Calculated properties

When a neutral vacant Ag site (Va_Ag) (next to 7 Ag, 2 Au and 2 Sn) in Au3Ag7Sn [P3m1, #156] (supercell size: 33 atoms, reference: pure elements) is calculated with r2SCAN, the formation energy E_f is 0.42 eV.
We ran r2SCAN on the (110) face of TiRuRhAl [F-43m, #216] (film 8.5 angstroms in thickness) and found that its work function φ is 4.47 eV.
When SrCl4 [P-1] is calculated with PBEsol0, the theoretical width of the largest electronic gap close to EF is 4.789 eV and the theoretical HOMO-LUMO energy gap ΔEHL is 4.789 eV.
We ran r2SCAN on the (11-20) face of Ba2ZnAl [R3m, #160] (film 4.5 angstroms in thickness) and found that its average nearest-neighbor distance ⟨dNN⟩ is 2.903 Å, its separation of the film's two opposite outermost atomic planes is 2.636 Å and its shortest interatomic contact is 2.474 Å.
When the (110) face of AuSn4 [I41/a, #88] (film 6.6 angstroms in thickness) is calculated with MACE-MPA-0 (machine-learned potential), the surface energy γ is 0.36 J/m^2.
We ran PET-OMat-S (machine-learned potential) on a Ga atom occupying an In lattice site (Ga_In) (site 1 of 6) in AgIn6Au5Sn3 [P1, #1] (1 in every 12 substituted) and found that its substitution energy is 0.11 eV.
We ran PBEsol on an Au atom occupying a Cu lattice site (Au_Cu) in Ag7Cu [Fm-3m, #225] (1 in every 4 substituted) and found that its lattice parameter a is 8.039 Å, its average bond length at the dopant site (12 nearest neighbors) is 2.886 Å and its ΔV_atom/V_atom is 0.934 %.
We ran SG4 on the (10-10) face of CaBi [P63/mmc, #194] (film 4.2 angstroms in thickness) (remark: doubtful) and found that its near-Fermi-level density of states (DOS, window half-width ≈ 0.2 eV) is 0.460 states/eV per atom.
When BaAl2O4 [Ama2, #40] is calculated with r2SCAN, the volume per atom is 14.8 Å³ per atom. In the lab, BaAl2O4 (P6322) shows a volume of 14.82 Å³/atom (diffraction).
When the (11-20) face of ScCu4P2 [R-3m, #166] (film 9.8 angstroms in thickness) is calculated with r2SCAN, the average nearest-neighbor distance ⟨dNN⟩ is 2.368 Å, the separation of the film's two opposite outermost atomic planes is 8.156 Å and the shortest interatomic contact is 2.289 Å.
When Re on the Sn site in RhSn₂ [I4/mcm] (sublattice concentration 1/16) is calculated with PBEsol, the near-Fermi-level density of states (DOS, window half-width ≈ 0.4 eV) is 0.512 states/eV per atom.
When the (11-20) face of Cs4KH5 [R-3m, #166] (film 6.5 angstroms in thickness) is calculated with GAM, the electron affinity χ is 1.26 eV.
When Ti5Si3 [I4/mcm, #140] is calculated with r2SCAN, the lattice parameter a is 6.542 Å and the unit cell dimension c is 11.44 Å.
We ran MACE-MPA-0+D3(BJ) (machine-learned potential) on Pb3Sc4O9 [R-3m] and found that its ΔEf is -2.73 eV atom⁻¹.
When a Ni atom occupying a Zn lattice site (Ni_Zn) in zinc-blende ZnO (1 in every 27 substituted) is calculated with r2SCAN+rVV10 (remark: doubtful: the run may have ended in a false, metastable or unconverged electronic or spin state), the net spin magnetic moment per cell is 2.074 μB and the max. atomic spin moment ms is 1.646 μB.
When an Ir atom occupying a Pt lattice site (Ir_Pt) in Ca2RhPt3 [R-3m, #166] (1 in every 12 substituted) is calculated with LDA (remark: doubtful: it includes the strain energy of another functional's geometry), the substitution energy is 0.74 eV.
When TiMoGe [Pnma, #62] is calculated with rVV10 (remark: doubtful: it includes the strain energy of another functional's geometry), the ΔEf is -0.38 eV atom⁻¹.
When the (11-20) face of Al5PSb4 [R3m, #160] (film 6.4 angstroms in thickness) is calculated with HISS, the ionisation energy is 5.65 eV.
When a Mg atom occupying a Co lattice site (Mg_Co) in Co2ZrSi2 [I4/mmm, #139] (1 in every 10 substituted) is calculated with HSE06, the near-Fermi-level density of states (DOS, window half-width ≈ 0.4 eV) is 0.326 states/eV per atom.
When the (001) face of Tl2HgBr4 [C2/m, #12] (film 22.2 angstroms in thickness) is calculated with HSE06, the theoretical bandgap is 3.05 eV.
We ran r2SCAN on a (100) film of MgAg2Cu (about 10 Å thick ({110} on the underlying tetragonal axes)) and found that its work function φ is 4.01 eV.
We ran PBEsol on Ti8C3P2N3 [P-3m1, #164] and found that its ΔEf is -1.38 eV atom⁻¹.
When Cu2ZnSiSSe3 [Cm] is calculated with TM, the directional harmonic mean hole mass ⟨1/mh*⟩⁻¹ is 0.372 m₀.
When NpAs [Fm-3m] is calculated with r2SCAN, the near-Fermi-level density of states (DOS, window half-width ≈ 0.4 eV) is 1.447 states/eV per atom, the spin polarization ratio near the Fermi energy is 88.00 % and the max. atomic spin moment ms is 3.548 μB. When it is measured, the ordered moment is 2.5 μB (for Np).